At the DFT (LDA) level, SnSi₂Ge₃ in I4̄m2, #119 shows a calculated smallest direct gap of 0.249 eV.
According to MACE-MPA-0 (machine-learned potential), the (112̄0) surface of CaZn₂Sb₂ in P3̄m1, #164 (9.0 Å thick film) has a surface energy of 0.48 J/m².
According to WC, the (0 1 0) surface of SiGe₂N₄ in P2₁/m, #11 (6.0 Å thick film) has an ionization potential of 6.13 eV.
At the PET-OMat-S (machine-learned potential) level, substitutional S on the Te site in ordered Mg₀.₅Cd₀.₅Te in P4̄m2, #115 (1 in every 16 substituted) shows a substitution energy of -0.52 eV.
At the PET-OMat-S (machine-learned potential) level, a neutral vacant Si site (site 3 of 5) in ordered Sn₀.₁₂₅Si₀.₈₇₅ in Cmm2, #35 (in the tin-rich limit, using a cell of 24 atoms) shows a defect formation energy of 3.52 eV.
At the PET-MAD-S 1.6 (machine-learned potential) level, W₂MoSiGe₅ in C2, #5 shows a volume of 14.6 Å³ per atom.
According to DFT-PBEsol, Cr2Te3 in R-3 has a lowest optical phonon at the zone centre (negative if imaginary) of 83.11 cm⁻¹.
At the DFT-PBE level, MgZn₂Cd₃O₆ in Cm, #8 shows a mean electron mass of 0.10 electron masses.
Measurements on HfSiO4 (I41/amd) find a volume of 10.73 Å³/atom (diffraction). According to DFT (LDA), hafnium silicate in I4₁/amd, #141 has a volume of 10.5 Å³ per atom.
At the DFT (LDA) level, a 2D form of rhombohedral molybdenum disulfide (1L) shows an energy of formation of -1.07 eV per atom.
Experiment gives GaAlO3 (alloy, R-3c) a band gap of 6.45 eV (film, XPS energy-loss onset). At the PBE0@PBE level, monoclinic GaAlO3 in C2/m shows a calculated band gap of 6.04 eV.
At the DFT-PBE level, the (0 0 1) surface of MnP-type nickel germanide (11.7 Å thick film) shows a surface energy of 1.37 J/m².
According to PBE+D3, the (1 0 0) surface of α-PbO2-type germanium dioxide (6.6 Å thick film) has an electron affinity of 6.52 eV.
At the DFT-PBE level, the (0 1 0) surface of Ge₅SSeTe₃ in Cm, #8 (8.2 Å thick film) shows an ionization potential of 4.88 eV.
At the DFT-PBEsol level, ordered Mg₀.₈Cd₀.₂O in R3̄m, #166 shows a calculated band gap of 2.22 eV.
At the hybrid DFT (HSE06) level, HfSnC2 in P-4m2 (remark: doubtful: it includes the strain energy of another functional's geometry) shows an energy of mixing from HfC and SnC in the F-43m structure of 74.47 meV/atom.
At the DFT-PBEsol level, a neutral C-on-Ge antisite (site 1 of 3) in 6H-GeC in P63mc (36-atom cell) shows a calculated widest gap near the Fermi level of 1.829 eV and a calculated gap between filled and empty levels of 1.829 eV.
At the MACE-MPA-0+D3(BJ) (machine-learned potential) level, YScAl₂O₆ in R3, #146 shows an elastic constant C44 of 80.98 GPa, a highest zone-centre vibration of the computed cell of 710.9 cm⁻¹, an energy of mixing from YAl3O6 and YSc3O6 in the R3 structure of 61.21 meV/atom, a Poisson's ratio (Hill average) of 0.290, a longitudinal speed of sound in a polycrystal of 8.198 km/s and a transverse speed of sound in a polycrystal of 4.455 km/s.
At the DFT-PBE level, a neutral Ni interstitial in fcc nickel (cell size N_atoms = 27) (remark: doubtful: the k-mesh, or the interpolation on it, may be too coarse) shows a net spin moment of the cell of 17.09 μB.
According to DFT-PBE, neutral antisite Pt on the Fe sublattice in FeCoPtNi in P4/mmm, #123 (cell size N_atoms = 32) has a mean outward shift of the defect site's first shell of neighbours of 0.038 Å and a largest shift of a host atom of 0.077 Å.
At the DFT-PBE level, a neutral Nb vacancy (3-fold site) in Ti2NbAlC2 in P3m1 (48-atom cell) (remark: doubtful: the average over energy may be far from the value at the Fermi level itself, and can even change the other way) shows a density of states within about 0.4 eV of the Fermi level of 0.383 states/eV per atom.
According to DFT (LDA), substitutional Sn on the Sb site (next to 4 Al) in GaAl₃PSb₂As in Pm, #6 (1 in every 8 substituted) (remark: doubtful: it includes the strain energy of another functional's geometry) has a substitution energy of 1.10 eV.
At the DFT-PBEsol level, a thin (100)-oriented layer of NbWSi₄ (~8 Å thick ({001} of the parent tetragonal lattice), outermost Si replaced by Al) shows a density of states within about 0.2 eV of the Fermi level of 0.495 states/eV per atom.
According to DFT-PBEsol, Al substituting for Pb in PbS2 in Ibam (under +1% of biaxial strain in the (100) plane, 1 in 8) has a mean distance from the doped site to its 8 nearest neighbours of 2.804 Å and a change in volume per atom of -0.565 %.
As measured, TiO2 (rutile, P42/mnm) has a mean surface energy of 2.2 J/m² (anhydrous surface). According to DFT-PBEsol, the (110) surface of TiO2(B) in C2/m (3.6 Å film) has a surface energy of 0.59 J/m².
According to DFT (r2SCAN), Ga₃AlP₃Sb in Pmm2, #25 has a hole mass (harmonic mean over directions) of 0.221 m_e.
In experiments on In2S3 (β, I41/amd), the band gap is 2.0 eV (direct). According to PBE0@PBE, ε-indium sulfide has a calculated band gap of 1.75 eV.
Experiment gives LiAsF6 (R-3) a = 5.016, c = 13.028 Å (powder XRD). According to DFT-PBEsol, lithium hexafluoroarsenate in R3̄, #148 has a lattice constant a of 5.073 Å and a lattice constant c of 13.19 Å.
According to DFT-PBE, the (1 1 0) surface of MoCrB₂ in I4₁md, #109 (4.3 Å thick film) (remark: doubtful) has a density of states within about 0.2 eV of the Fermi level of 0.646 states/eV per atom.
According to DFT-PBE, the (1 0 0) surface of CaMnSi in P4/nmm, #129 (5.8 Å thick film) has a calculated band gap of 0.00 eV.
At the DFT-PBE level, the (1 0 0) surface of AlGa₂N₃ in Imm2, #44 (4.7 Å thick film) shows an electron affinity of 3.97 eV.
At the DFT-PBEsol level, the (1 1 0) surface of fluorite-type cobalt disilicide (9.4 Å thick film) shows a calculated band gap of 0.00 eV.